{"formula": "sinoite (disilicon dinitride oxide)", "case": "(010) face, 5.5 Å film", "xc": "GGA-PBEsol", "electron affinity (EA) [eV]": 3.91}
{"formula": "orthorhombic TaW", "sg": "Cmmm", "xc": "GGA-PBE", "volume [Å³ per atom]": 17.0}
{"formula": "(110) tetragonal Mn2PdNi surface", "sg": "P4/mmm", "case": "8.1 Å film", "xc": "GGA-PBEsol", "surface energy γ [J m⁻²]": 1.88}
{"formula": "monoclinic InGa4Sb5", "sg": "Cm", "case": "neutral hydrogen interstitial defect (H_i), 30-atom cell", "xc": "GGA-PBEsol", "calculated gap between the highest occupied and lowest unoccupied levels [eV]": 0.000}
{"formula": "monoclinic TiSnSe4", "sg": "P2_1/m", "case": "indium atom occupying a tin lattice site (InSn), 16.7% In", "xc": "PBE+D3(BJ)", "a-axis lattice constant [angstrom]": 8.622, "b-axis length [angstrom]": 3.678, "lattice parameter c [angstrom]": 8.852, "mean distance between the dopant and its 6 nearest neighbours [angstrom]": 2.747, "ΔV_atom/V_atom [%]": -0.738}
{"formula": "TlF-I", "sg": "P4/nmm", "xc": "rev-vdW-DF2", "a-axis lattice constant [angstrom]": 3.748, "lattice parameter c [angstrom]": 6.124, "mass density [g cm⁻³]": 8.624, "avg. NN distance rNN [angstrom]": 2.472, "mean interlayer distance [angstrom]": 6.124, "observed": "a = 3.783, c = 6.123 Å (diffraction); TlF (Pbcm): density 8.23 g/cm³ (277 K)"}
{"formula": "rhombohedral SnBiSbTe4", "sg": "R3m", "xc": "optB88-vdW", "compression modulus [GPa]": 31}
{"formula": "Ga2PAs", "sg": "F-43m", "case": "neutral P-on-Ga antisite (next to 4 P), 32-atom cell", "xc": "GGA-PBEsol", "average outward relaxation of the first-neighbor shell around the defect [angstrom]": 0.020, "maximum host-atom displacement [angstrom]": 0.042}
{"formula": "(110) orthorhombic CoNiAl2 surface", "sg": "Pmm2", "case": "6.5 Å film", "xc": "GGA-PBE", "work function [eV]": 4.55}
{"formula": "orthorhombic Co3B (tricobalt boride)", "sg": "Pnma", "xc": "GGA-PBEsol", "volume [Å³ per atom]": 9.0, "observed": "volume 9.54 Å³/atom (diffraction)"}
{"formula": "YAuH2O4", "sg": "Pm", "xc": "MACE-MPA-0 (machine-learned potential)", "enthalpy of formation [eV/atom]": -1.53}
{"formula": "trigonal Mo4S3Se5", "sg": "P3m1", "case": "niobium atom occupying a molybdenum lattice site (NbMo) (site 2 of 4), 1 in 12", "xc": "r2SCAN+D3(BJ)", "a-axis lattice constant [angstrom]": 3.267, "lattice parameter c [angstrom]": 25.35, "mean distance between the dopant and its 6 nearest neighbours [angstrom]": 2.504, "ΔV_atom/V_atom [%]": 0.287}
{"formula": "InP (indium phosphide)", "case": "(110)-cut slab, about 8 Å thick", "xc": "BLYP", "VBM depth below vacuum [eV]": 4.87}
{"formula": "trigonal Cd3ZnSe3Te", "sg": "P3m1", "case": "antimony atom occupying a tellurium lattice site (SbTe), 1 in 4", "xc": "GGA-PBEsol", "a-axis lattice constant [angstrom]": 4.279, "lattice parameter c [angstrom]": 14.18, "mean distance between the dopant and its 4 nearest neighbours [angstrom]": 2.643, "ΔV_atom/V_atom [%]": -0.225}
{"formula": "MgCl2 (magnesium chloride)", "case": "2D form", "xc": "r²SCAN", "VBM depth below vacuum [eV]": 7.94}
{"formula": "rhombohedral InGaS2", "sg": "R3m", "xc": "r2SCAN+D4", "remark": "doubtful: it includes the strain energy of another functional's geometry", "enthalpy of formation [eV/atom]": -0.74}
{"formula": "(10-10) trigonal W2Mo surface", "sg": "P-3m1", "case": "3.9 Å film", "xc": "PET-OMAD-S (machine-learned potential)", "surface energy γ [J m⁻²]": 3.60}
{"formula": "(100) tetragonal VNbO4 surface", "sg": "I-4m2", "case": "7.7 Å film", "xc": "RPBE", "work function [eV]": 4.25}
{"formula": "CaCdF4", "sg": "P4/mmm", "case": "(101) surface, 9.5 Å film", "xc": "GGA-PBE", "electron affinity (EA) [eV]": 3.85}
{"formula": "ZnTe", "sg": "F-43m", "xc": "RPBE", "calculated band gap Eg [eV]": 1.10, "observed": "band gap 2.26 eV (298 K)"}
{"formula": "rhombohedral Lu3GaO6", "sg": "R-3", "case": "neutral oxygen monovacancy (VO) (site 1 of 2), 40-atom cell", "xc": "GGA-PBEsol", "calculated largest eigenvalue gap in the neighborhood of the Fermi level [eV]": 2.741, "calculated gap between the highest occupied and lowest unoccupied levels [eV]": 2.741}
{"formula": "(11-20) trigonal In3PAsSb surface", "sg": "P3m1", "case": "6.6 Å film", "xc": "HSEsol", "electron affinity (EA) [eV]": 4.34}
{"formula": "trigonal Hg2SeTe", "sg": "P3m1", "xc": "LDA", "volume [Å³ per atom]": 30.9}
{"formula": "pyrite-type platinum diantimonide", "sg": "Pa-3", "case": "bismuth atom occupying an antimony lattice site (BiSb), 6.25% Bi", "xc": "r²SCAN", "a-axis lattice constant [angstrom]": 6.519, "mean distance between the dopant and its 4 nearest neighbours [angstrom]": 2.788, "ΔV_atom/V_atom [%]": 0.826}